| Compound | Space group | Case | Functional | Volume [Å³ per atom] | experimental value |
|---|---|---|---|---|---|
| Sc2Co3Ga | R-3m | at 10 GPa | r2SCAN | 13.1 | - |
| Sr2CaO3 | P-3m1 | - | r2SCAN | 16.0 | - |
| InGa5B2As8 | R3m | - | PBEsol | 21.0 | - |
| hexagonal InGaO3 | P6_3/mmc | -0.8% biaxial strain in the (11-20) plane | r2SCAN | 11.5 | unstrained InGaO3 (P63/mmc): volume 11.42 Å³/atom (diffraction) |